Computed values

compound, symmetry, lab value, method, result
UMn2, C2/m, UMn2 (Fd-3m): volume = 15.23 Å³/atom (diffraction), r2SCAN, volume 17.4 Å3/atom
full-Heusler Ir2MnAl, -, -, r2SCAN, maximum on-site magnetic moment 3.77 μ_B; net magnetization 0.00 T; abs((N_↑ − N_↓)/(N_↑ + N_↓)) at EF 0.0 %; energy gain of the FM state over the most stable alternative spin configuration -31 meV per magnetic atom
TiGa, I41/amd, -, r2SCAN, magnetization M 0.00 Bohr magnetons per atom
K2AsBr5, I4mm, -, HSEsol, volume 33.8 Å3/atom
Li2Ba2BeSi5O14, P2, -, r2SCAN, formation energy from the elements -3.03 eV atom⁻¹
Sr2Mn2As2O, P-4m2, -, r2SCAN, volume 21.6 Å3/atom
KTaCl6, F-43m, -, r2SCAN, volume 30.8 Å3/atom
CeRhSi, P213, -, r2SCAN, magnetization M 0.00 Bohr magnetons per atom